Simulation summary

At the r²SCAN level, Ru at the Fe position in F3Fe (space group I41/amd, no. 141) (1 in 8) shows a unit-cell edge length a of 7.333 Å, a c-axis lattice parameter of 10.36 Å, a mean distance between the dopant and its 6 nearest neighbours of 1.979 Å and a relative change in mean atomic volume of 0.765 %.
According to r²SCAN, CaMgRh2Ge2 (space group C2/m) has a unit-cell edge length a of 7.382 Å, a length of lattice vector b of 4.262 Å and a c-axis lattice parameter of 6.959 Å.
According to r²SCAN, BiO6ScZn2 (space group R3, no. 146) has a unit-cell edge length a of 5.319 Å and a c-axis lattice parameter of 14.28 Å.
At the PBEsol level, Fe at the In position in Cu3Au-type InNi3 (1 in 8) shows a unit-cell edge length a of 3.660 Å, a mean distance between the dopant and its 12 nearest neighbours of 2.503 Å and a relative change in mean atomic volume of -1.838 %.
According to r2SCAN+rVV10, MoNbSe3Te (space group P-3m1, no. 164) has a unit-cell edge length a of 3.437 Å and a c-axis lattice parameter of 26.62 Å.
According to r²SCAN, Sb at the Si position (next to 4 Mo, 3 Si and 3 Ti) in Mo2Si5Ti4 (space group C2/c, no. 15) (1 in 20) has a unit-cell edge length a of 9.246 Å, a length of lattice vector b of 16.57 Å, a c-axis lattice parameter of 5.039 Å, a mean distance between the dopant and its 10 nearest neighbours of 2.750 Å and a relative change in mean atomic volume of 1.481 %.
At the r²SCAN level, ClCu6InO8 (space group Fm-3m, no. 225) shows a unit-cell edge length a of 9.088 Å. Experiment gives ClCu6InO8 (Fm-3m) a = 9.166 Å (powder).
At the r²SCAN level, Cd at the Ti position in AgTi2 (space group I4/mmm, no. 139) (25% Cd) shows a unit-cell edge length a of 2.914 Å, a c-axis lattice parameter of 12.36 Å, a mean distance between the dopant and its 12 nearest neighbours of 2.912 Å and a relative change in mean atomic volume of 2.394 %.
According to r²SCAN, Sc at the Ti position in SnTi3 (space group Pm-3m, no. 221) (4.17% Sc) has a unit-cell edge length a of 4.168 Å, a mean distance between the dopant and its 12 nearest neighbours of 2.997 Å and a relative change in mean atomic volume of 0.944 %.
According to r²SCAN, B2BaO6Zn2 (space group P-1, no. 2) has a unit-cell edge length a of 4.967 Å, a length of lattice vector b of 5.142 Å and a c-axis lattice parameter of 6.896 Å.
At the r2SCAN+D3(BJ) level, Sn2Se3 (space group R-3m) shows a unit-cell edge length a of 3.988 Å and a c-axis lattice parameter of 28.29 Å.
At the PBEsol level, Al at the Ga position (site 2 of 3) in Ga4PdSr2Zn3 (space group C222, no. 21) (1 in 12) shows a unit-cell edge length a of 6.157 Å, a length of lattice vector b of 6.160 Å, a c-axis lattice parameter of 10.41 Å, a mean distance between the dopant and its 4 nearest neighbours of 2.606 Å and a relative change in mean atomic volume of -0.036 %.
At the r²SCAN level, P at the Te position in Bi3Pt2Te (space group P-3, no. 147) (1 in 6) shows a unit-cell edge length a of 8.109 Å, a c-axis lattice parameter of 5.649 Å, a mean distance between the dopant and its 3 nearest neighbours of 2.354 Å and a relative change in mean atomic volume of -0.889 %.
At the r²SCAN level, AlCuRu2 (space group P4/mmm, no. 123) shows a unit-cell edge length a of 4.161 Å, a c-axis lattice parameter of 2.981 Å, a density ρ of 9.415 g/cm3, an average nearest-neighbor distance of 2.559 Å and a mean bond length at the Ru site for 12-fold coordination of 2.687 Å.
According to r²SCAN, Cu13Pd3 (space group Amm2, no. 38) has a unit-cell edge length a of 7.329 Å, a length of lattice vector b of 7.188 Å and a c-axis lattice parameter of 7.391 Å.
At the r²SCAN level, Ge at the Al position (site 2 of 2) in Al3Co4Ga (space group Pmmm, no. 47) (1 in 12) shows a unit-cell edge length a of 2.836 Å, a length of lattice vector b of 3.999 Å, a c-axis lattice parameter of 7.995 Å, a mean distance between the dopant and its 8 nearest neighbours of 2.422 Å and a relative change in mean atomic volume of 0.180 %.
According to r²SCAN, HfSnZr (space group P4/nmm, no. 129) has a unit-cell edge length a of 4.147 Å, a c-axis lattice parameter of 7.916 Å, a density ρ of 9.475 g/cm3, an average nearest-neighbor distance of 2.953 Å and a minimum atomic pair distance r_min of 2.932 Å.
At the r²SCAN level, C substituting for P (site 3 of 5) in Mo8P5 (space group Pm) (1 in 10) shows a unit-cell edge length a of 6.436 Å, a length of lattice vector b of 3.221 Å, a c-axis lattice parameter of 9.323 Å, a mean distance between the dopant and its 7 nearest neighbours of 2.315 Å and a relative change in mean atomic volume of -1.998 %.
At the r²SCAN level, Ga substituting for Ge in TiIrGe (space group P-6m2) (1 in 12) shows a unit-cell edge length a of 4.257 Å, a c-axis lattice parameter of 2.862 Å, a mean distance between the dopant and its 3 nearest neighbours of 2.470 Å and a relative change in mean atomic volume of 0.029 %.
According to HSE06, Br at the I position (5-fold site) in Cs3I6La (space group P42/m, no. 84) (1 in 24) has a unit-cell edge length a of 10.77 Å, a c-axis lattice parameter of 8.922 Å, a mean separation between the doped site and its nearest neighbour (NN) of 2.915 Å and a relative change in mean atomic volume of -0.289 %.
According to r²SCAN, Cl at the Te position (site 5 of 6) in CdTe2Zn (space group P3m1, no. 156) (1 in 18) has a unit-cell edge length a of 4.452 Å, a c-axis lattice parameter of 22.24 Å, a mean distance between the dopant and its 4 nearest neighbours of 2.775 Å and a relative change in mean atomic volume of -0.151 %.
According to r²SCAN, Cs2S (space group Pnma, no. 62) has a unit-cell edge length a of 8.634 Å, a length of lattice vector b of 5.400 Å and a c-axis lattice parameter of 10.48 Å. Measurements on Cs2S (Pnma) find a = 8.571, b = 5.383, c = 10.385 Å (diffraction, on the paper's own axes).
At the r²SCAN level, Mg4TiPt5 (space group P4/mmm) shows a unit-cell edge length a of 2.975 Å, a c-axis lattice parameter of 17.56 Å, a density ρ of 11.97 g/cm3, an average nearest-neighbor distance of 2.718 Å and a minimum atomic pair distance r_min of 2.694 Å.
According to r2SCAN+D3(BJ), As2Bi4S3 (space group P-3m1, no. 164) has a unit-cell edge length a of 4.104 Å and a c-axis lattice parameter of 16.23 Å.